Simulation summary

Cr3Mn (Cmcm) by PET-OMat-S (machine-learned potential) (remark: without LO-TO splitting) => highest phonon wavenumber at q = 0 (without LO–TO splitting) 320 cm^-1
CaGe2P2 (R-3m) by DFT-LDA => D(E) averaged from about 0.2 eV below to about 0.2 eV above EF 0.092 states/eV per atom
Sc2Se2Te (Immm), -0.5% equibiaxial strain in (001) by hybrid DFT (HSE06) => mean atomic volume 26.8 Å3/atom
Cu3Ti2 (I4/mmm), +0.5% equibiaxial strain in (001) by hybrid DFT (HSE06) (remark: doubtful: the k-mesh, or the interpolation on it, may be too coarse) => net magnetic moment μ 0.30 μB/atom
hexagonal O3W (P6/mmm), +2.25% shear, axes [1-100] and [0001] by DD-PBE0 => calculated smallest direct gap 2.284 eV [lab value: unstrained O3W (P21/c): smallest direct gap = 3.5 eV (direct optical gap, photoelectrochemical)]
moganite (O2Si), +1.6% equibiaxial strain in (010) by DFT (PBEsol) (remark: doubtful) => hole conductivity effective mass (directional harmonic mean) 3.362 m_e
S4Se6Ti5 (C2/m) by r²SCAN+D3(BJ) => ⟨dNN⟩ (Ti site, 6-fold coordination) 2.495 Å
LiNaNb2Se4 (P-3m1) by hybrid DFT (HSE06) => calculated smallest direct gap 1.729 eV
Cd2Mg2S3Se (Amm2) by hybrid DFT (HSE06) => calculated bandgap energy 2.66 eV
Fe2Mn3Ni2Ru (R3m) by DFT (PBEsol) (remark: doubtful) => mass density 9.438 g/cm^3, average nearest-neighbor distance ⟨dNN⟩ 2.449 Å, unit-cell edge length a 2.493 Å, c-axis length 48.54 Å, ⟨dNN⟩ (Ru site, 12-fold coordination) 2.527 Å
Cl4FK2V (P4/mmm) by hybrid DFT (HSE06) => net magnetic moment μ 0.25 μB/atom
BiHSrZn (P3m1) by vdW-DF3-opt2 => calculated bandgap energy 0.42 eV
CoIn2Sn (P63/mmc) by DFT (PBEsol) => spin polarization P close to the Fermi level -5.12 %
WCo2 (Fd-3m) by SCAN => D(E) averaged from about 0.2 eV below to about 0.2 eV above EF 1.148 states/eV per atom, spin polarization P close to the Fermi level -20.51 %, maximum atom-resolved spin moment 1.797 μB
Hg7MgS4Se4 (P3m1) by DFT (r2SCAN) => mean atomic volume 27.5 Å3/atom
Ga2In2SSe3 (Pm), biaxially strained by -3.6% in the (001) plane, cell otherwise fixed by PET-OMAD-S+D3(BJ) (machine-learned potential) => E_strained − E_unstrained 23.20 meV/atom, avg. in-plane stress (+ = tension) -4.598 GPa
InNi2Sn3 (P42/mcm) by r²SCAN+rVV10 => mean atomic volume 19.5 Å3/atom
NSc2YZn (P4/mmm) by DFT (r2SCAN) => single-crystal elastic constant C33 218.8 GPa, single-crystal elastic constant C44 74.02 GPa, polycrystalline Poisson's ratio ν (Hill average) 0.209, aggregate compressional wave velocity VP 6.568 km/s, S-wave velocity of the polycrystalline material 3.982 km/s, θD from elastic constants 495.6 K
As2Ge3S3Te3 (R3m) by rVV10 => enthalpy of formation -0.14 eV per atom
GaInN2 (Cmmm) by hybrid DFT (HSE06) => calculated bandgap energy 0.00 eV [lab value: In0.5Ga0.5N (alloy, wurtzite, P63mc): band gap = 1.75 eV (film, 295 K, optical absorption)]
Fe2NiW (P4/mmm) by DFT (PBEsol) (remark: doubtful) => MAE per atom (> 0 for easy axis) 0.090 meV/atom
AuIrY2 (Fm-3m) by DFT (PBEsol) => enthalpy of formation -0.81 eV per atom
Ga5Al3Te3Se5 (P3m1), +1.2% shear strain between [11-20] and [1-100] by r²SCAN+D3(BJ) (remark: doubtful) => effective mass of electrons 0.51 m_e
CaRh3Sn2 (P6/mmm) by MS1 => calculated bandgap energy 0.00 eV